DFT results

Q: What does DFT-r2SCAN give for YNiAl5 [Cmcm, no. 63]?
A: The magnetic moment is 0.00 μ_B/atom.

In the lab, TeO2 (P41212) shows a smallest direct gap of 3.79 eV (alpha-TeO2 (paratellurite), powder, diffuse reflectance spectroscopy).
Task: estimate the DFT-HSE06 result for paratellurite (tellurium dioxide).
Answer: calculated lowest direct bandgap 4.22 eV

Q: What does DFT-HSE06 give for LiFeGeO4 [R3]?
A: The calculated energy gap is 4.60 eV.

Task: estimate the r2SCAN+U result for distrontium cuprate [Immm, no. 71].
Answer: heat of formation -2.38 eV per atom

Task: estimate the DFT-r2SCAN result for a (100) slab of CaCo2Ga3 [Cmcm, no. 63].
Answer: E_surf 1.09 J/m2

Task: estimate the DFT-r2SCAN result for YCo3B2 [P6/mmm, no. 191].
Answer: D_calc 7.40 g/cm3, signed distance to the hull of all other phases (positive above) 34 meV atom⁻¹, cohesive energy (E_coh) 5.52 eV per atom and DOS at EF 0.32 per eV per atom

Task: estimate the r2SCAN+rVV10 result for SrCaSi [Pnma].
Answer: D_calc 2.88 g/cm3, signed distance to the hull of all other phases (positive above) -20 meV atom⁻¹ and cohesive energy (E_coh) 3.55 eV per atom

Task: estimate the DFT-r2SCAN result for Th5Si6 [Cmmm].
Answer: D_calc 8.61 g/cm3, signed distance to the hull of all other phases (positive above) 10 meV atom⁻¹, cohesive energy (E_coh) 5.94 eV per atom and DOS at EF 0.56 per eV per atom

Task: estimate the G0W0@r2SCAN (with r2SCAN's spin-orbit coupling added) result for Tl2Hg3Te4 [C2/c, no. 15].
Answer: smallest direct bandgap in single-shot GW (G₀W₀) with spin–orbit effects 1.28 eV and calculated G0W0+SOC direct–fundamental gap difference 0.00 eV

Q: What does DFT-r2SCAN give for V5GaC2 [Immm, no. 71]?
A: The volume is 11.3 Å3/atom.

Task: estimate the DFT-r2SCAN result for the (10-10) surface of NdCo12B6 [R-3m].
Answer: E_surf 2.67 J/m2

Task: estimate the DFT-HSE06 result for ordered InAs0.25P0.75 [Amm2, no. 38].
Answer: calculated energy gap 1.04 eV

Task: estimate the r2SCAN+rVV10 result for Ca2GaSbS5 [Pnma, no. 62].
Answer: D_calc 3.43 g/cm3, signed distance to the hull of all other phases (positive above) 102 meV atom⁻¹ and cohesive energy (E_coh) 4.18 eV per atom

Task: estimate the DFT-r2SCAN result for In3CrO6 [Ia-3, no. 206].
Answer: volume 12.3 Å3/atom

Task: estimate the the RPA on formation and cohesion (on r2SCAN's orbitals) result for brownmillerite Sr2In2O5.
Answer: cohesive energy E_coh from ACFDT-RPA 4.64 eV per atom

Task: estimate the r2SCAN+U result for MnCrF5 [C2/c].
Answer: stabilization energy of the best altermagnetic state over the best non-altermagnetic state -1.9 meV per magnetic atom

Task: estimate the G0W0@HSE06 result for BaLaF5 [P4/nmm, no. 129].
Answer: minimum direct G0W0 band gap (HSE06 starting point) 10.65 eV and G0W0 offset of the lowest direct gap above the band gap (HSE06 starting point) 0.00 eV

Task: estimate the DFT-r2SCAN result for YRh2 [Fd-3m, no. 227].
Answer: bulk elastic modulus 167 GPa

Task: estimate the r2SCANh result for KCo2Se3 [Cmcm, no. 63].
Answer: heat of formation -0.62 eV per atom

Task: estimate the HSE06 with independent particles result for Na2MgBr4 [Cmmm] (wavelength: 589).
Answer: HSE06 absorption coefficient at 589 nm 0 per μm, independent-particle optical dielectric constant from the HSE06 band structure 2.85 and Abbe value based on the HSE06 electronic structure 37.4

Q: What does DFT-r2SCAN give for Hf2CoIn [C2/m, no. 12]?
A: The bulk elastic modulus is 113 GPa.

Q: What does r2SCAN+U give for Hg2Mo2O7 [P2/c]?
A: The bulk elastic modulus is 56 GPa.

Task: estimate the DFT-r2SCAN result for Ca4ZnO5 [C2/m].
Answer: calculated energy gap 4.00 eV

Q: What does derived from G0W0@HSE06 give for RaMo2TeO9 [P21, no. 4]?
A: The one-shot GW bandgap correction ΔEg on top of HSE06 is 1.03 eV.